Calculated properties

At the DFT (r2SCAN) level, monoclinic Sr<sub>2</sub>Au<sub>4</sub>ZnAgAl<sub>4</sub> in #12 (external pressure of 1 GPa) shows a volume per atom of 20.7 Å³/atom.
According to hybrid DFT (HSE06), c-Zr3N4 in I-43d (+1% biaxial strain in the (110) plane, other dimensions held) has a theoretical minimum vertical band gap of 1.548 eV, an E<sub>strained</sub> − E<sub>unstrained</sub> of 3.234 meV/atom and a direction-averaged in-plane stress σ<sub>ip</sub> (positive for tension) of 4.463 GPa. In experiments on unstrained Zr3N4 (cubic Th3P4 type, I-43d), the band gap is 1.6 eV (direct; spectroscopy combined with theory, soft X-ray spectroscopy).
At the PET-MAD-S 1.6 (machine-learned potential) level, CuAgGeS2Te in Cm (+1.5% biaxial strain in the (010) plane) (remark: without LO-TO splitting) shows a highest optical phonon frequency at Γ of 349 cm^-1.
According to PBEsol+SOC, antiperovskite tetramanganese nitride (external pressure of 3 GPa) has a magnetic moment of 2.25 μB/atom. Experimentally, Mn4N (Pm-3m) at ambient pressure has a saturation moment per atom of 0.2 μB (0 K).
According to DFT (r2SCAN), monoclinic ScInAl<sub>2</sub>N<sub>4</sub> in #10 (ε<sub>biax</sub> = +1% in the (001) plane) has a volume per atom of 10.3 Å³/atom.
At the r2SCAN+D3(BJ) level, tetragonal SrAgBi in #109 shows a density of states within about 0.2 eV of the Fermi energy of 0.197 states/eV per atom.
According to hybrid DFT (HSE06), tetragonal NbCoRuSi<sub>2</sub> in #119 (remark: doubtful: the cells may be in different spin or electronic states, so their differences needn't come from the stated change) has a density of states within about 0.2 eV of the Fermi energy of 0.385 states/eV per atom.
At the DFT (r2SCAN) level, orthorhombic Re<sub>2</sub>NiSn<sub>3</sub> in #65 shows a lattice parameter a of 5.306 Å, a b of 9.653 Å, a lattice constant c of 4.531 Å, a D<sub>calc</sub> of 11.27 g/cm^3, a mean nearest-neighbour (NN) spacing of 2.676 Å and a mean Ni–neighbor distance (10 nearest neighbors) of 2.721 Å.
According to TASK, Na3MnH6 in R-3 (-1.2% biaxial strain in the (11-20) plane) has a magnetic moment of 0.40 μB/atom.
At the M06-SX level, cubic LiYAuAl in #216 shows a theoretical minimum vertical band gap of 1.424 eV.
At the DFT-LDA level, PtRh3 in Cmmm (on the lattice of PtPd3) (remark: without LO-TO splitting) shows a highest optical phonon frequency at Γ of 216 cm^-1.
According to DFT (r2SCAN), tetragonal RbSrAs in #129 (remark: without LO-TO splitting) has a highest optical phonon frequency at Γ of 158 cm^-1.
According to r2SCAN+rVV10, delta-tungsten mononitride (under +3.6% shear between [1-100] and [11-20]) has a density of states within about 0.2 eV of the Fermi energy of 0.499 states/eV per atom, a Fermi-surface average of v<sub>F</sub> of 7.283 10⁵ m/s, an E<sub>strained</sub> − E<sub>unstrained</sub> of 10.55 meV/atom and a τ<sub>shear</sub> of 9.014 GPa.
At the r2SCAN+rVV10 level, trigonal WTaAl<sub>10</sub> in #149 shows a volume per atom of 15.4 Å³/atom.
According to PBEsol+D3(BJ), SrSi2 in P63/mmc has a theoretical band gap of 0.00 eV. In the lab, SrSi2 (SrSi2 type, P4332) shows a band gap of 0.04 eV (thermal gap from carrier density at 180-300 K, Hall carrier density).
According to r2SCAN+rVV10, hexagonal CrSnO<sub>2</sub> in #194 (ε<sub>biax</sub> = +1.5% in the (11-20) plane) has a magnetic moment of 0.74 μB/atom.
According to DFT (r2SCAN), KNS3 in R3m has a lowest Γ-point phonon frequency excluding acoustic modes (imaginary reported as negative) of 41.12 cm^-1.
At the r2SCAN+D4 level, Rb2MgZn2Se4 in C2/m shows a mean electronic dielectric constant ε<sub>∞</sub> of 4.714 and a long-wavelength refractive index n<sub>∞</sub> averaged over polarisation directions of 2.171.
At the DFT (r2SCAN) level, tetragonal strontium selenate (SrSeO<sub>4</sub>) in #88 (ε<sub>biax</sub> = -2.25% in the (001) plane) shows an ε<sub>s</sub> of 9.3.
At the SOGGA level, cubic Ba<sub>3</sub>MgO in #221 (ε<sub>biax</sub> = +1% in the (001) plane) shows a density of states within about 0.2 eV of the Fermi energy of 0.997 states/eV per atom, an E<sub>strained</sub> − E<sub>unstrained</sub> of 0.479 meV/atom and a direction-averaged in-plane stress σ<sub>ip</sub> (positive for tension) of 0.273 GPa.
According to PET-OMAD-S (machine-learned potential), Ti3NbW2Al2 in I4mm has a bulk modulus B of 149 GPa.
According to hybrid DFT (HSE06), Pt6AuSb in Fm-3m has an enthalpy of formation of -0.17 eV/atom.
At the optPBE-vdW level, rhombohedral Na<sub>3</sub>HgF<sub>6</sub> in #146 (external pressure of 8 GPa) (remark: doubtful: the average over energy may be far from the value at the Fermi level itself, and can even change the other way) shows a density of states within about 0.2 eV of the Fermi energy of 0.987 states/eV per atom.
According to DFT (PBEsol), monoclinic Rb<sub>2</sub>Ag<sub>2</sub>ThO<sub>4</sub> in #12 has a m<sub>e</sub>* of 0.59 m0.
At the SevenNet-0 (machine-learned potential) level, rhombohedral Ti<sub>2</sub>V<sub>2</sub>W<sub>3</sub> in #166 shows a C44 of 39.45 GPa, a polycrystalline Poisson's ratio ν (Hill average) of 0.413, an isotropic aggregate V<sub>P</sub> of 4.766 km s⁻¹, a transverse sound velocity v<sub>t</sub> of the polycrystalline aggregate of 1.833 km s⁻¹ and a θ<sub>D</sub> from the mean sound velocity of 248.6 K.
At the hybrid DFT (HSE06) level, trigonal CdLaPt<sub>2</sub>Al<sub>2</sub> in #164 (remark: without LO-TO splitting) shows a highest optical phonon frequency at Γ of 300 cm^-1.
At the PET-OMAD-S (machine-learned potential) level, monoclinic K<sub>2</sub>Tl<sub>3</sub>InI<sub>6</sub> in #5 (remark: without LO-TO splitting) shows a highest optical phonon frequency at Γ of 115 cm^-1.
According to DFT (PBEsol), monoclinic HfVS<sub>2</sub>Se<sub>2</sub> in #12 (remark: doubtful: it includes the strain energy of another functional's geometry) has an enthalpy of formation of -1.14 eV/atom.
At the hybrid DFT (HSE06) level, orthorhombic NbCu<sub>5</sub> in #65 shows an enthalpy of formation of 0.15 eV/atom.
At the HISS level, monoclinic RbKCaSnO<sub>4</sub> in #10 (+3% equibiaxial strain in (001), other strain components zero) shows a theoretical band gap of 4.32 eV.
At the DFT (PBEsol) level, tetragonal yttrium sulfofluoride (YSF) in #129 shows a volume per atom of 18.7 Å³/atom. Measurements on YSF (P63/mmc) find a volume of 19.88 Å³/atom (diffraction).
At the DD-r2SCANH level, Sr2ZnO3 in Immm shows a theoretical minimum vertical band gap of 4.736 eV.